DFT results

Sr₃LuScO₆ (R3̄c, #167)
functional: DFT-r2SCAN
net moment: 0.0 μB/atom

Mg₃Si₄O₁₀(O₂) (Cc, #9)
functional: r2SCAN+rVV10
density: 2.74 g/cm³
energy above competing phases: 118 meV/atom
cohesive energy: 5.93 eV/atom

La3Au8Ga3 (C2/m)
functional: DFT-r2SCAN
volume: 21 Å³/atom

BN (F-43m)
functional: DFT-r2SCAN
density: 3.50 g/cm³
energy above competing phases: 59 meV/atom
cohesive energy: 6.81 eV/atom
measured: density 3.49 g/cm³ (cubic, polycrystal, compact pressed at 2440 C, no residual graphitic BN, water immersion), cohesive energy 6.76 eV per atom (with the zero-point energy taken out)

Al₇Si₁₆BC₁₆N₈ (P3m1, #156)
functional: DFT-HSE06
volume: 10 Å³/atom

KNbTeO₆ (P312, #149)
functional: DFT-r2SCAN
volume: 16 Å³/atom

beta-lithium orthotantalate
functional: DFT-r2SCAN
net moment: 0.0 μB/atom

Co₃Si(001) (Pmmm, #47)
functional: DFT-r2SCAN
surface energy: 1.9 J/m2

nickel stannate (NiSnO₃) (Pna2₁, #33)
functional: DFT-HSE06
theoretical least direct gap: 2.98 eV
density: 7.06 g/cm³
energy above competing phases: 55 meV/atom

Ni6GaSi (P4/mmm)
functional: DFT-r2SCAN
density: 8.70 g/cm³
energy above competing phases: -2 meV/atom
cohesive energy: 4.79 eV/atom
states at Fermi level: 0.63 per eV per atom

CuZr₂N₂Se₂(001) (P2/m, #10)
functional: DFT-PBEsol
surface energy: 0.2 J/m2

Sc15Ru8IrPt7Si (Cm)
functional: DFT-PBEsol
shear modulus: 69 GPa
Young's modulus: 183 GPa

InBrF₂ (P4₂/mnm, #136)
functional: DFT-r2SCAN
volume: 19 Å³/atom

RbNaTiGeO₅ (Cmme, #67)
functional: DFT-r2SCAN
density: 3.90 g/cm³
energy above competing phases: 106 meV/atom
cohesive energy: 5.05 eV/atom

WMo₃Te₈ (P6₃/mmc, #194)
functional: r2SCAN+rVV10
density: 8.04 g/cm³
energy above competing phases: 7 meV/atom
cohesive energy: 4.12 eV/atom

SrBi2O4 (C2/m), orbitals: Bi O Sr
functional: r2SCAN+rVV10
exfoliation energy: 22.3 meV/Å²
share of Bi s at the top of a free layer's filled states: 5 %
share of Bi p at the top of a free layer's filled states: 5 %
share of O s at the top of a free layer's filled states: 0.00 %
share of O p at the top of a free layer's filled states: 86 %
share of Sr s at the top of a free layer's filled states: 0.00 %

lead(IV) oxide (PbO₂) (I4/m, #87)
functional: DFT-HSE06
volume: 17 Å³/atom
measured: PbO2 (P42/mnm): volume 13.88 Å³/atom (diffraction)

Heusler Ni2TiGa (Fm-3m), (211) surface, no spin
functional: DFT-r2SCAN
surface energy: 2.1 J/m2

Mn₄SiB₄(101) (Immm, #71)
functional: DFT-r2SCAN
surface energy: 2.0 J/m2

MgRuGa₂ (Fm3̄m, #225)
functional: DFT-r2SCAN
density: 7.43 g/cm³
energy above competing phases: 220 meV/atom
cohesive energy: 3.57 eV/atom
states at Fermi level: 0.55 per eV per atom

NaAg₃O₄ (Pm3̄n, #223)
functional: DFT-r2SCAN
shear modulus: 26 GPa
Young's modulus: 73 GPa

BaPa₂O₆ (C2/m, #12)
functional: DFT-r2SCAN
density: 8.75 g/cm³
energy above competing phases: -24 meV/atom
cohesive energy: 7.33 eV/atom

TiTa3Al8 (P4/mmm)
functional: DFT-r2SCAN
remark: the magnetic order is undecided
net moment: 0.0 μB/atom

NaNb4In (P4/nmm)
functional: r2SCAN+rVV10
shear modulus: 25 GPa
Young's modulus: 66 GPa

CuCdAlTe₃ (Cm, #8)
functional: DFT-HSE06
theoretical band gap: 1.5 eV

Y₄Si₉ (P6̄, #174)
functional: r2SCAN+rVV10
states at Fermi level: 0.25 per eV per atom

ZnGaAl₂SiN₅(104̄) (P2₁, #4)
functional: DFT-r2SCAN
surface energy: 2.1 J/m2

Ta₃Ru₈Al₅ (Pm3̄m, #221)
functional: r2SCAN, harmonic
lowest optical phonon at Γ (negative if imaginary) by r2SCAN: 128 cm⁻¹
highest phonon at Γ without the LO shift by r2SCAN: 355 cm⁻¹
lowest phonon among the waves that double the cell (negative if imaginary) by r2SCAN: 85 cm⁻¹
most imaginary phonon (negative, or 0 if there is none) by r2SCAN: 0 cm⁻¹
top of the phonon spectrum by r2SCAN: 355 cm⁻¹
mean phonon frequency by r2SCAN: 222 cm⁻¹

Ba₂Ag₂Te₃ (R3̄m, #166), V(Ba)⁰ center
functional: DFT-r2SCAN
change of the net moment by a vacancy: 0.00 μB

Cs12Ag5BiAuTa5Te22Se2 (C2)
functional: r2SCAN+rVV10
shear modulus: 5 GPa
Young's modulus: 14 GPa

SnNbS₂(0001) (R3̄m, #166)
functional: r2SCAN+rVV10
surface energy: 0.5 J/m2

Na₃Au (Cmcm, #63)
functional: r2SCAN+rVV10
net moment: 0.0 μB/atom